DFT results

CdH12TeO9 in R3, at p = 3 GPa; PBEsol; V/N 8.6 Å³/atom
Al3BAs3Sb in Amm2; HSE06; V/N 21.8 Å³/atom
MnCo3 in P6_3/mmc, -2% (0001) biaxial strain; MACE-MPA-0 (machine-learned potential); V/N 10.7 Å³/atom
W3Cr3C2N4 in P3m1; MS-B86bl; V/N 9.7 Å³/atom
A15 Nb3Ir, -2.4% (111) biaxial strain; rMS-RPBEl; V/N 16.5 Å³/atom; vs experiment: unstrained Nb3Ir (Pm-3n): volume = 16.89 Å³/atom (diffraction)
Cd3SeTe2 in Immm; PET-OMAD-S (machine-learned potential); V/N 25.5 Å³/atom
Ba6Ni5O15 in R32, at p = 3 GPa; r2SCAN; V/N 13.6 Å³/atom
MgPd5Ag2 in I4/mmm; PET-MAD-S 1.6 (machine-learned potential); V/N 15.6 Å³/atom
Rh2Co in Cm, parallel spin alignment; LDA; V/N 12.4 Å³/atom
Y6WS12 in R-3, -1.6% (0001) biaxial strain; MACE-MPA-0 (machine-learned potential); V/N 23.0 Å³/atom
Pd4AuIn in C2/m, -0.8% (001) biaxial strain; r2SCAN; V/N 16.0 Å³/atom
Ca3Ag4In2 in C2/m, +2.4% axial strain in the [100] direction; r2SCAN; V/N 24.8 Å³/atom